Crystal & Symmetry & System & Functional & Remark & Result & lab value \\
\hline
RbAgAu$_{6}$S$_{4}$ & Cm, no. 8 & uniaxially strained by +2% along [010] & PET-OMat-S (machine-learned potential) & - & cell volume per atom 27.2 Å3/atom & - \\
ScBN$_{2}$ & C2/m, no. 12 & cell parameters taken from AlBN$_{2}$ & rev-vdW-DF2 & - & computed direct band gap 0.930 eV & - \\
ZnTe & P63mc & - & HSE06@PBE & - & computed bandgap energy 2.26 eV & ZnTe (sphalerite, F-43m): band gap = 2.25 eV (at Γ) \\
La$_{2}$BiAlO$_{6}$ & Fm-3m, no. 225 & - & DFT-PBEsol & - & crystal density 7.471 g/cm^3; ⟨d$_{NN}$⟩ 2.097 Å; unit cell dimension a 8.154 Å; average Bi-site bond length (6 nearest neighbors) 2.225 Å & - \\
Pt3Au2CuSn6 & P-3m1 & - & PET-OMat-S (machine-learned potential) & - & lowest optical-branch frequency at the BZ center (negative for an imaginary mode) 28.78 cm-1 & - \\
KSbS$_{2}$ & R-3m, no. 166 & - & DFT-PBE & doubtful & hole eff. mass (directional harmonic avg.) 1.348 m0 & - \\
AgBF$_{4}$ & Cmcm, no. 63 & - & DFT-r2SCAN & - & electron effective mass m* 0.64 m0 & - \\
Ga$_{4}$Al$_{3}$As$_{7}$ & Cm, no. 8 & 48% unlike-species pairs, Cm ordering & DFT-r2SCAN & - & electron effective mass m* 0.09 m0 & - \\
BaGdGa & Pnma, no. 62 & - & PBE+U & - & unit cell dimension a 8.835 Å; lattice parameter b 5.176 Å; cell parameter along the c axis 8.823 Å & - \\
PbFCl-type ZrOS & - & - & DFT (LDA) & - & cell volume per atom 13.1 Å3/atom & ZrOS (P213): volume = 15.40 Å³/atom (diffraction) \\
Zn$_{4}$S$_{3}$Se & Pm, no. 6 & - & GLLB-SC & - & electron effective mass m* 0.19 m0 & - \\
Sr$_{2}$NI & R-3m, no. 166 & cell parameters taken from Ba$_{2}$NI & DFT-PBE & - & lowest optical-branch frequency at the BZ center (negative for an imaginary mode) 34.34 cm-1 & - \\
Hg3Cd & P63/mmc & - & DFT-PBE & doubtful & DOS near E$_{F}$ (about ±0.2 eV) 0.307 states/eV per atom & - \\
Ga$_{2}$B$_{3}$N$_{3}$P$_{2}$ & Cm, no. 8 & - & GLLB-SC & - & hole eff. mass (directional harmonic avg.) 0.392 m0 & - \\
HfPtS$_{2}$Se$_{2}$ & Pm, no. 6 & - & PET-OMat-S+D3(BJ) (machine-learned potential) & - & VRH shear modulus G 23.76 GPa; aggregate Young's modulus Y (VRH) 60.08 GPa; Hill-averaged Poisson ratio 0.264 & - \\
Co$_{2}$AlSi$_{2}$ & P-3m1, no. 164 & +2.25% [11-20]/[0001] shear strain & MACE-MPA-0 (machine-learned potential) & - & E$_{strain}$ 1.412 meV/atom; shearing stress (τ) 1.619 GPa & - \\
MnZnSSe & Cm, no. 8 & - & DFT (LDA) & doubtful & hole eff. mass (directional harmonic avg.) 0.481 m0 & - \\
B2 PtMn & Pm-3m, no. 221 & P = 10 GPa & DFT-PBEsol & without LO-TO splitting & maximum zone-center phonon frequency (no LO-TO splitting) 232 cm-1 & - \\
Ta$_{2}$Nb$_{3}$P$_{5}$ & C2/m, no. 12 & - & SevenNet-l3i5 (machine-learned potential) & without LO-TO splitting & maximum zone-center phonon frequency (no LO-TO splitting) 362 cm-1 & - \\
TaRuCoTi & P4mm, no. 99 & - & DFT-PBE & doubtful & maximum local spin moment 1.299 μ_B; c-axis Drude plasma frequency 3.909 eV; bulk resistivity × MFP, c direction 13.28 10⁻¹⁶ Ω m² & - \\
HfTiN$_{2}$ & P-6m2, no. 187 & ε$_{biax}$ = -3% in the (10-10) plane & DFT-PBEsol & doubtful & E$_{strain}$ 40.02 meV/atom & - \\
HfPtSe$_{4}$ & P2/m, no. 10 & - & PET-OMAD-S+D3(BJ) (machine-learned potential) & - & bulk modulus B 50 GPa & - \\
Hf$_{2}$Ta$_{3}$WC$_{6}$ & Cm, no. 8 & - & DFT-PBE & - & shortest bond length from Hf to its first coordination sphere 2.253 Å; maximum first-shell bond length around hafnium 2.317 Å & - \\
GeS & R3m, no. 160 & ε$_{biax}$ = -1.5% in the (0001) plane & PET-OMat-S (machine-learned potential) & doubtful: it relaxed to a cell whose proportions differ from the given one's by over 8% & cell volume per atom 21.1 Å3/atom & unstrained GeS (Pnma): volume = 20.48 Å³/atom (diffraction) \\